CoSbTe [P2/m] was studied in r²SCAN, where its states at the Fermi level equals 0.22 per eV per atom. Cs3RbNp2Se6 [C2/m] was studied in r2SCAN+rVV10 shifted to the HSE06 gap, where its calculated onset above band gap equals 0.16 eV, its onset of direct absorption at 10 per μm equals 2.98 eV, its direct absorption at 589 nm equals 4.6 per μm and its efficiency of an ideal solar cell 0.5 μm thick by direct absorption equals 22.9 %. When MoTe2 (P63/mmc) is measured, the bulk modulus is 39.4 GPa (by x-ray diffraction under pressure, on a powder). When MoTe2 (hexagonal, P63/mmc) is measured, the density is 7.7 g/cm³ (298 K). Within r2SCAN+rVV10, molybdenum ditelluride (MoTe2) [C2/m] is found to have a shear modulus of 18.9 GPa, a Young's modulus of 48.6 GPa, a Poisson ratio of 0.29, a density of 7.41 g/cm³, a hydrostatic bulk modulus of 27.0 GPa and a universal anisotropy index of 8.7. C14H15Cl2HgN3 [P-1] was studied in HSE, where its calculated band gap equals 2.48 eV.